Simulation summary

## CaCo2SiO6 [Pm]
r²SCAN+U results
cell volume per atom: 9 Å³ per atom

## LiCa2Ge2 [P4/mbm]
r²SCAN results
cell volume per atom: 24 Å³ per atom

## LaPt2B [P6222], nonmagnetic calculation
GGA-PBE results
cell volume per atom: 18 Å³ per atom
experiment: LaPt2B (P6222): volume = 17.38 Å³/atom (diffraction)

## KCuF6 [R-3]
r²SCAN results
cell volume per atom: 13 Å³ per atom

## KCaAs [P4/nmm]
HSE06 results
cell volume per atom: 34 Å³ per atom

## Cs2RbAg3Sb2 [R-3m]
r²SCAN+rVV10 results
cell volume per atom: 36 Å³ per atom

## BaMgO2 [P3121]
r²SCAN results
cell volume per atom: 17 Å³ per atom

## VB2 [P63/mmc]
r²SCAN results
cell volume per atom: 8 Å³ per atom
experiment: VB2 (P6/mmm): volume = 7.82 Å³/atom (diffraction)

## Li2NiSb [F-43m]
r²SCAN results
cell volume per atom: 14 Å³ per atom

## KPd2As [R-3m]
r²SCAN results
cell volume per atom: 26 Å³ per atom

## RbMn2AsPo [Cmcm]
r²SCAN results
cell volume per atom: 29 Å³ per atom

## BaNi2As4 [I4/mmm]
r²SCAN results
cell volume per atom: 21 Å³ per atom

## TaSCl [R3m]
r²SCAN results
cell volume per atom: 21 Å³ per atom

## RaCdSiTe4 [I-4]
HSE06+D3 results
cell volume per atom: 35 Å³ per atom

## TlAgTe2 [I-42d]
r²SCAN results
cell volume per atom: 35 Å³ per atom
experiment: TlAgTe2 (I-4m2): volume = 29.23 Å³/atom (diffraction)

## zircon-type NdCrO4
GGA-PBE results
cell volume per atom: 15 Å³ per atom
experiment: volume = 14.22 Å³/atom (diffraction)

## NaEuCl3 [Cmcm]
r²SCAN+rVV10 results
cell volume per atom: 24 Å³ per atom

## VI3 [P63/mcm]
r²SCAN+rVV10 results
cell volume per atom: 35 Å³ per atom

## Sm3Mg2N5S2 [P4mm]
r²SCAN+rVV10 results
cell volume per atom: 17 Å³ per atom

## Sr2MnSnO6 [R-3]
r²SCAN results
cell volume per atom: 12 Å³ per atom

## Co3Ni2Zn [C2/m]
r²SCAN+rVV10 results
cell volume per atom: 11 Å³ per atom

## SmN [Fm-3m]
r²SCAN+rVV10 results
cell volume per atom: 16 Å³ per atom
experiment: volume = 15.89 Å³/atom (diffraction)

## Sc2TiFe2Si3 [Cmcm]
GGA-PBE results
cell volume per atom: 15 Å³ per atom

## Ti7Mo2Al3 [I4/mmm]
r²SCAN results
cell volume per atom: 16 Å³ per atom